{"compound": "Ca2LaRuO6", "space_group": "R-3, #148", "system": "Ru-site Re (Re_Ru), 1 in 4", "method": "mBEEF", "remark": "doubtful: the moment doesn't fit the electron count, so bands are partly filled on this k-mesh", "calculated widest band gap in the vicinity of the Fermi level [eV]": 0.898, "calculated energy gap between occupied and unoccupied states [eV]": 0.000}
{"compound": "Ti2Ni2Sn", "space_group": "P42/mnm, #136", "system": "(100)-oriented surface, 10.1 Å film", "method": "HISS", "mean density of states in a window of roughly ±0.2 eV centred on E_F [states/eV per atom]": 0.420}
{"compound": "Sc4PtPd2Zn", "space_group": "R-3m, #166", "system": "Sc-site Lu (Lu_Sc) (14-fold site), 1 in 16", "method": "r2SCAN+SOC", "mean density of states in a window of roughly ±0.4 eV centred on E_F [states/eV per atom]": 0.644}
{"compound": "CaB4O7", "space_group": "Pmn21, #31", "system": "B-site Cd (Cd_B) (site 2 of 2), 1 in 16", "method": "TASK", "total spin moment m_s of the cell [μB]": 1, "largest atomic spin magnetic moment [μB]": 0.568}
{"compound": "Ti5Co2", "space_group": "P-1, #2", "system": "Ti-site Sc (Sc_Ti) (12-fold site), 1 in 20", "method": "MS-B86bl", "mean density of states in a window of roughly ±0.4 eV centred on E_F [states/eV per atom]": 0.971}
{"compound": "MgTi2O4", "space_group": "I41/amd", "system": "Pb substituting for Ti, 1 in 8", "method": "DFT (r2SCAN)", "mean density of states in a window of roughly ±0.4 eV centred on E_F [states/eV per atom]": 0.258, "spin polarization near E_F [%]": 72.02, "total spin moment m_s of the cell [μB]": 5.998, "largest atomic spin magnetic moment [μB]": 0.861}
{"compound": "ZnMoO4", "space_group": "P2/c", "system": "Sn substituting for Mo, 1 in 4", "method": "TM", "total spin moment m_s of the cell [μB]": 2, "largest atomic spin magnetic moment [μB]": 0.615}
{"compound": "HfTiAuCu", "space_group": "P4mm", "system": "(110) surface, 9.3 Å film", "method": "hybrid DFT (HSE06)", "mean density of states in a window of roughly ±0.2 eV centred on E_F [states/eV per atom]": 0.492}
{"compound": "SnS", "space_group": "I4/m", "system": "(100) surface, 11.1 Å film", "method": "r2SCAN+rVV10", "EA [eV]": 4.0, "experiment": "SnS (orthorhombic (GeS-type, Pnma)): electron affinity 3.78 eV ((100) face, photoemission plus optical absorption)"}
{"compound": "SrNb7O9", "space_group": "P4/mmm, #123", "system": "neutral vacancy on the Nb sublattice (V_Nb) (site 2 of 3), 34-atom cell, from the pure elements", "method": "MS1", "remark": "doubtful: it includes the strain energy of another functional's geometry", "defect formation energy [eV]": 2.7}
{"compound": "KTlCl4", "space_group": "I41/a, #88", "method": "PET-OMAD-S (machine-learned potential)", "Voigt–Reuss–Hill shear modulus [GPa]": 4.59, "Young's modulus (Voigt–Reuss–Hill average) [GPa]": 12.26, "elastic stiffness coefficient c11 [GPa]": 19.63, "elastic stiffness coefficient c12 [GPa]": 11.34, "elastic stiffness coefficient c13 [GPa]": 8.52, "elastic stiffness coefficient c33 [GPa]": 17.33}
{"compound": "WMo2VS8", "space_group": "P3m1, #156", "system": "neutral W-on-Mo antisite (W_Mo) (site 1 of 2), 36-atom cell", "method": "OFR2", "mean density of states in a window of roughly ±0.4 eV centred on E_F [states/eV per atom]": 0.120, "spin polarization near E_F [%]": -44.83, "total spin moment m_s of the cell [μB]": 2.852, "largest atomic spin magnetic moment [μB]": 0.940}
{"compound": "Nb14WFe", "space_group": "P4/mmm, #123", "system": "neutral Fe-on-Nb antisite (Fe_Nb) (site 2 of 5), 32-atom cell, from the pure elements", "method": "MACE-MPA-0 (machine-learned potential)", "defect formation energy [eV]": -0.1}
{"compound": "In3Se2S", "space_group": "C2/m, #12", "system": "S-site I (I_S), 1 in 6", "method": "HSE06+D3(BJ)", "remark": "doubtful: it includes the strain energy of another functional's geometry", "ΔE_sub [eV]": 0.9}
{"compound": "Ti4IrRh", "space_group": "P4/mmm, #123", "system": "(101)-oriented surface, 11.6 Å film", "method": "r2SCAN+SOC", "mean density of states in a window of roughly ±0.2 eV centred on E_F [states/eV per atom]": 0.751}
{"compound": "AgAuPdSn", "space_group": "P3m1", "system": "(11-20) surface, 9.2 Å film", "method": "r2SCAN+D3(BJ)+SOC", "remark": "doubtful: it includes the strain energy of another functional's geometry", "surface energy σ [J m⁻²]": 0.9}
{"compound": "Gd2Pd6In", "space_group": "P-3m1, #164", "method": "LDA+U", "magnetization M [μB per atom]": 1.6}
{"compound": "RbLiRhF6", "space_group": "P312, #149", "method": "r2SCAN+rVV10", "largest atomic spin magnetic moment [μB]": 0.656}
{"compound": "CaPtGeSi2", "space_group": "I4mm, #107", "system": "(100)-oriented surface, 6.4 Å film", "method": "DFT (r2SCAN)", "calculated bandgap energy [eV]": 0.0}
{"compound": "Hg2ZnSTe2", "space_group": "P3m1, #156", "system": "(11-20)-oriented surface, 8.7 Å film", "method": "HSEsol", "ionization potential (IP) [eV]": 5.8}
{"compound": "RbSrCl2Br", "space_group": "P4/mbm, #127", "method": "DFT (r2SCAN)", "cell volume per atom [Å^3/atom]": 35}
{"compound": "Ca8Y", "space_group": "I4/mmm", "system": "(001) surface, 8.2 Å film", "method": "DFT (r2SCAN)", "average nearest-neighbor distance [Å]": 3.750, "slab thickness between the outermost nuclei [Å]": 5.514, "minimum interatomic distance [Å]": 3.540}
{"compound": "Ni2Cu4Al", "space_group": "R3m, #160", "method": "EAM (force field)", "lowest zone-center optical phonon frequency (negative if imaginary) [cm⁻¹]": 38.12}
{"compound": "MoSiC2", "space_group": "R3m, #160", "system": "neutral vacancy on the C sublattice (V_C) (next to 3 Mo and 1 Si), 32-atom cell, from the pure elements", "method": "DFT (r2SCAN)", "defect formation energy [eV]": 1.0}